crystal, space group, case, experiment, functional, remark, result
rhombohedral Pb3Ta2S4, R-3m, -, -, r²SCAN+rVV10, -, calculated bandgap energy 0.0 eV
CaYPt4Si4, P4mm, -, -, r2SCAN, -, modulus of elasticity in shear 32 GPa; modulus of elasticity in tension 90 GPa
cubic Dy3Rh4Ge13, Pm-3n, -, -, r2SCAN, -, E_form -0.5 eV atom⁻¹
orthorhombic K2Hg3S4, Pbcn, -, -, r²SCAN+rVV10, -, E_form -0.7 eV atom⁻¹
rhombohedral Rh2Ir2Cu, R-3m, -, -, r2SCAN, -, calculated bandgap energy 0.0 eV
monoclinic K2MgAu9, P2/m, -, -, r2SCAN, -, E_form -0.3 eV atom⁻¹
GdPaZr6O16, I-4m2, -, -, HSE06, with a line 75% as strong at 226 cm⁻¹, HSE06 main Raman peak position in the region above 50 cm⁻¹ 100 cm^-1
orthorhombic InGaN2, Pna21, -, "In0.5Ga0.5N (alloy, wurtzite, P63mc): band gap = 1.75 eV (film, 295 K, optical absorption)", DD-RSH-CAM with spin-orbit coupling, -, calculated bandgap energy 1.9 eV
cubic Hf6Co16Ga7, Fm-3m, -, -, r2SCAN, -, K0 154 GPa
LaPd6ThSe4S4, P2/m, (100) surface, -, RPBE, -, DFT (RPBE) adsorption energy for O* 0.40 eV; adsorption energy of CO calculated with the RPBE functional -1.18 eV; RPBE adsorption energy of O relative to that of CO 1.57 eV
orthorhombic MnIr3Ga2, Immm, -, -, r2SCAN, -, maximum local magnetic moment 3.84 μ_B; magnetic polarization J 0.00 T; unsigned degree of spin polarisation at EF 0.00 %; FM stabilisation energy against the most favourable competing order -23 meV per magnetic atom
trigonal Li2CoN, P-3m1, -, -, r2SCAN, -, volume 11 Å^3/atom
tetragonal B2AsP, I-42d, -, -, r2SCAN, -, E_form -0.3 eV atom⁻¹
monoclinic La2MgTiO6 (lanthanum magnesium titanate), P21/c, -, -, r2SCAN, -, E_form -3.6 eV atom⁻¹
rhombohedral Ca4Fe14O25, R32, -, -, r²SCANh, -, volume 11 Å^3/atom
V2W, P-3m1, (21-30) surface, -, r2SCAN, -, work function 4.5 eV
monoclinic Ta15SnGeC14, P21/m, -, -, r2SCAN, -, volume 12 Å^3/atom
monoclinic Cs3ZnVSe5, C2/m, elements: metals, -, r²SCAN+rVV10, -, minimum anti-site pair energy 0.78 eV
Ti2TaC2Bi, P63/mmc, -, -, r2SCAN, -, modulus of elasticity in shear 79 GPa; modulus of elasticity in tension 203 GPa
CsGaSe2, I-4m2, -, -, r2SCAN, -, volume 30 Å^3/atom
monoclinic LiSrCaMg2AlN4 (100), P21/m, -, -, r2SCAN, -, surface formation energy 1.2 J/m^2
monoclinic Mg3Se2S (33-1), Cc, -, -, r2SCAN, -, surface formation energy 0.6 J/m^2
hexagonal Zr2Sn (11-20), P63/mmc, -, -, r2SCAN, -, work function 4.1 eV
trigonal BaCu2GeS4, P3121, -, band gap = 2.47 eV (powder), HSE06, -, calculated minimum vertical gap between the valence and conduction bands 2.39 eV
orthorhombic RaAg2GeS4 (010), I222, -, -, r²SCAN+rVV10, -, surface formation energy 0.6 J/m^2
tetragonal Mg2PdTe2, I-42d, -, -, r²SCAN+rVV10, -, E_form -0.8 eV atom⁻¹
monoclinic LiFeO2 (lithium iron(III) oxide), C2/m, -, "LiFeO2 (alloy, Fm-3m): formation enthalpy = -750.7 kJ/mol (solution calorimetry)", r2SCAN, -, E_form -1.9 eV atom⁻¹
orthorhombic Ti2VCrBC3, Cmcm, -, -, r2SCAN, -, K0 265 GPa
orthorhombic NiCu44Ge5 (001), Pmm2, -, -, RPBE, relaxed again to a volume 9% larger than its try's, DFT (RPBE) adsorption energy for H* -0.29 eV; adsorption energy of OH calculated with the RPBE functional -0.25 eV; RPBE adsorption energy of H relative to that of OH -0.04 eV
tetragonal Ti4RuO10 (100), P42/mnm, -, -, r2SCAN, -, E_vac − E_VBM 6.2 eV
orthorhombic BaLaPtSi3, Cmme, -, -, r2SCAN, -, surface energy of the most stable facet and termination 0.76 J/m^2
CaCeTiN3, C2/c, -, -, r2SCAN, -, total magnetic moment per atom 0.2 μB per atom